Calculated properties

Calculations on tungsten manganese boride (W3Mn3B4) in Amm2 (+2% axial strain in the [001] direction) with DFT-PBEsol yield a magnetic moment per atom of 0.5 μ_B/atom.
Calculations on europium cadmium arsenide (EuCd2As2) in P-3m1 with LDA (VWN) yield a magnetic moment per atom of 1.4 μ_B/atom. Experiment gives it a saturation moment per atom of 1.42 μB (trigonal layered, in a saturating field, 2 K, SQUID magnetisation).
With DFT-PBE, we obtain for Fe2OSe in R-3m a magnetic moment per atom of 1.6 μ_B/atom.
Calculations on MoReSe3Te in P3m1 (under 6 GPa) with r2SCAN+rVV10 yield a magnetic moment per atom of 0.1 μ_B/atom.
With DFT (r2SCAN), we obtain for chromium carbide (CrC) in P-6m2 (cell parameters taken from WC) a magnetic moment per atom of 0.8 μ_B/atom.
With DFT (LDA), we obtain for lanthanum iron oxide (LaFeO3) in Pm-3m (under 3 GPa) a magnetic moment per atom of 0.6 μ_B/atom. Measurements on LaFeO3 (orthorhombic perovskite, Pnma) at ambient pressure find a saturation moment per atom of 0.0088 μB (single crystal, in a saturating field, weak ferromagnetic moment of canted antiferromagnet, bulk).
With DFT-PBEsol, we obtain for RuCoGeSi in P4mm (cell parameters taken from RuIrGeSi) a magnetic moment per atom of 0.2 μ_B/atom.
Calculations on BaSrMnWO6 in F-43m (under 4 GPa) with DFT-PBEsol (remark: doubtful: the k-mesh, or the interpolation on it, may be too coarse) yield a magnetic moment per atom of 0.3 μ_B/atom.
With DFT (r2SCAN), we obtain for thallium bismuth chromium oxide (TlBiCr2O6) in Pmm2 (cell parameters taken from TlBiMo2O6) a magnetic moment per atom of 0.4 μ_B/atom.
With DFT (r2SCAN), we obtain for gold nickel fluoride (AuNiF4) in Cmmm a magnetic moment per atom of 0.2 μ_B/atom.
With DFT-PBEsol, we obtain for RuIr in Cmmm (remark: doubtful) a magnetic moment per atom of 0.4 μ_B/atom.
Calculations on Ru2CoNi in P2/m with WC yield a magnetic moment per atom of 0.7 μ_B/atom.
With DFT-PBE, we obtain for RhCo6Ni5 intermetallic in P3m1 (+1.6% axial strain in the [0001] direction) a magnetic moment per atom of 1.2 μ_B/atom.
Calculations on rock-salt CrN with revPBE (remark: not the ground state) yield a magnetic moment per atom of 1.2 μ_B/atom.
Calculations on LaYCo4Au4As4 in Pm (+2% uniaxial strain along [100]) with DFT-PBEsol yield a magnetic moment per atom of 0.1 μ_B/atom.
With DFT-PBE, we obtain for D03 Fe3Ga a magnetic moment per atom of 1.5 μ_B/atom.